Computed values

## hexagonal Be1 Si1 Ti1 in P6₃/mmc, hexagonal
r²SCAN results
phonon-limited resistivity at 300 K along the most conductive direction (r2SCAN): 10.64 μΩ·cm
resistivity ratio of the least conductive to the most conductive direction at the r2SCAN level: 1.42
resistivity due to phonon scattering at 77 K, calculated with Ziman's formula: 0.98 μΩ·cm
phonon-limited (1/ρ)(dρ/dT) at T = 300 K from r2SCAN: 0.436 % per K
Drude relaxation time at 300 K (r2SCAN): 32.5 fs
intraband plasma energy at the r2SCAN level: 3.37 eV

## B31 RhSi
r²SCAN results
net magnetization: 0.00 μB per atom

## orthorhombic Hf1 N1 O3 Ta1 in Amm2, orthorhombic
r²SCAN results
net magnetization: 0.00 μB per atom

## monoclinic F1 H2 Nd1 O2 in P2₁/m, monoclinic
r2SCAN+rVV10 results
heat of formation: -2.65 eV/atom

## tetragonal Al1 Mo10 Re3 in P4/mmm, tetragonal
r²SCAN results
net magnetization: 0.00 μB per atom

## Cd2Zn3InGa4As5S5 in Pm
HSE results
valence band complexity factor Nv*K* from HSE06: 3.4
mh* in the lightest direction (HSE06): 0.11 m_0
HSE06 minimum direct VB1–VB2 splitting near the VBM: 0.28 eV
assured Nv*K* for holes (HSE06): 3.4
assured DOS mass md* for holes from HSE06: 0.60 m_0

## trigonal I6 Te7 Tl2 W3 in P31m, trigonal
r2SCAN+rVV10 results
net magnetization: 0.00 μB per atom

## tetragonal Bi2 Mg3 in P4₂/nmc, tetragonal
r²SCAN results
lattice thermal conductivity along the a axis at 300 K from the Boltzmann transport equation with r2SCAN: 1.71 W/(m·K)
phonon thermal conductivity along b at 300 K from r²SCAN Boltzmann transport calculations: 1.71 W/(m·K)
c-axis lattice thermal conductivity at 300 K from the Boltzmann transport equation with r2SCAN: 1.15 W/(m·K)
thermal-conductivity-weighted median phonon mean free path at 300 K from r2SCAN BTE calculations: 34.4 nm
isotopically pure average lattice thermal conductivity at 300 K (r2SCAN, BTE): 1.53 W/(m·K)
four-phonon scattering rate of heat-carrying phonons normalized to their total rate at 300 K (Boltzmann equation, r2SCAN functional): 14.8 %
experiment: Bi2 Mg3 (P-3m1): thermal conductivity 1.59 W/(m K) (in the basal plane, 295 K, less the electrons' part, PPMS thermal transport)

## monoclinic Au2 Co1 Fe1 O4 in P2/m, monoclinic, temperature: 300
Boltzmann equation in the hybrid HSE06 results
mean frequency-normalised phonon linewidth at 300 K from HSE06 Boltzmann transport: 0.99 %
fractional contribution of the wave-like channel to κph at T = 300 K (BTE, HSE06 force constants): 0.64 %

## monoclinic Cd2 Ge3 S5 Te1 in Cc, monoclinic
HSE results
theoretical minimum direct band gap: 2.28 eV

## hexagonal Ni5 O4 S1 in P6₃/mmc, hexagonal, compare: mixture
RPBE against the same mixture relaxed again results
RPBE energy relative to the mixture of competing phases: 54 meV atom⁻¹

## TaOI3 in C2/m
r2SCAN+rVV10 results
average volume per atom: 31.0 Å^3/atom

## orthorhombic Bi2 Co3 Cu1 Sn1 Zr3 in Imm2, orthorhombic, (112) surface, no spin
r2SCAN+rVV10 results
remark: may be polar
surface energy γ: 1.86 J m-2

## cubic Ag2 Ca1 Li1 in Fm3̄m, cubic
r²SCAN results
theoretical density: 5.12 g/cm^3
E_compound − E_competing phases: 68 meV atom⁻¹
crystal binding energy relative to isolated atoms: 2.52 eV/atom
electronic DOS g(EF): 0.36 per eV per atom

## BiSc4O5 in I-4m2
r²SCAN results
heat of formation: -3.17 eV/atom

## rhombohedral ordered Hf₀.₅Zr₀.₅N in R3̄m, rhombohedral, compare: structure
LDA results
LDA equilibrium volume: 11.37 Å^3/atom
formation energy in the local density approximation: -2.132 eV/atom

## cubic Cs2 H6 Sn1 in Fm3̄m, cubic, (311) surface
r²SCAN results
surface energy γ: 0.10 J m-2

## monoclinic La1 Mo1 O6 Sr1 Ti1 in Pc, monoclinic
r2SCAN+U results
theoretical density: 6.11 g/cm^3
E_compound − E_competing phases: 3 meV atom⁻¹

## rock-salt LuTe in Fm-3m
r2SCAN+rVV10 results
average volume per atom: 26.9 Å^3/atom
experiment: volume 26.48 Å³/atom (diffraction)

## Ga4Bi3Sb in I-42m, (102) surface
r²SCAN results
surface energy γ: 0.44 J m-2

## monoclinic I1 Se1 Ti1 in P2₁/c, monoclinic, (100) surface
r2SCAN+rVV10 results
WF: 4.62 eV

## rhombohedral Cs6 Ge6 Hg1 Tl6 in R3̄, rhombohedral
GGA-PBEsol results
theoretical bandgap energy: 0.57 eV

## cubic Er1 Ga3 in Pm3̄m, cubic
PBEsol with the coupling to phonons results
linear specific heat coefficient: 6.63 mJ/(mol K²)

## brannerite-type MnV₂O₆
r2SCAN+U results
G: 46 GPa
Young's modulus E: 117 GPa